Calculated properties

Within GGA-PBEsol, Al₃Zr₃C₅ in No. 194 (biaxial ε_∥ = -1.2%, (11-20) plane) is found to have a volume per atom of 11.8 A^3/atom. Sn₂FeMn₅ in No. 38 (under 5 GPa) was studied in MACE-MPA-0 (machine-learned potential), where its volume per atom equals 13.3 A^3/atom. Within GGA-PBEsol, In7P6As in R3m (+0.8% biaxial strain in the (0001) plane) is found to have a volume per atom of 26.1 A^3/atom. TiWO5 in Pmn21 (at 6 GPa) was studied in GGA-PBEsol, where its volume per atom equals 12.7 A^3/atom. antifluorite SnCa₂ was studied in PET-OMat-S (machine-learned potential), where its volume per atom equals 36.1 A^3/atom. Within PET-OMat-S (machine-learned potential), MoTi₃ZrN₅ in No. 160 (biaxial ε_∥ = -2.4%, (0001) plane) is found to have a volume per atom of 10.0 A^3/atom. Ca3CTe in Pm-3m was studied in PET-OMat-S (machine-learned potential), where its volume per atom equals 25.4 A^3/atom. Within PET-OMat-S (machine-learned potential), PtMn₃ in No. 194 (uniaxial strain ∥ [1-100]: +4.5%) is found to have a volume per atom of 12.6 A^3/atom. As measured, unstrained PtMn3 (Pm-3m) has a volume of 14.08 Å³/atom (diffraction). Ni4GeSi in R-3m was studied in GGA-PBE, where its volume per atom equals 13.2 A^3/atom. TiY₂O₅ in No. 63 was studied in GGA-PBE, where its volume per atom equals 14.8 A^3/atom. Within MACE-MPA-0 (machine-learned potential), W₇Ti in No. 65 is found to have a volume per atom of 16.0 A^3/atom. Ga₂Cd₂O₅ in No. 164 was studied in rev-vdW-DF2, where its volume per atom equals 11.9 A^3/atom. ordered In₀.₂Ga₀.₈N in No. 160 was studied in PET-OMat-S (machine-learned potential), where its volume per atom equals 12.6 A^3/atom. Dy₂O₂Te in No. 139 (biaxial ε_∥ = -0.75%, (001) plane) was studied in CHGNet 0.3.0 (machine-learned potential), where its volume per atom equals 19.1 A^3/atom. In experiments on unstrained Dy2O2Te (I4/mmm), the volume is 19.09 Å³/atom (diffraction). NiFe₃B₄ in No. 44 was studied in r²SCAN (remark: doubtful), where its volume per atom equals 8.0 A^3/atom. Within GGA-PBE, Si3P4 in I-43d is found to have a volume per atom of 18.9 A^3/atom.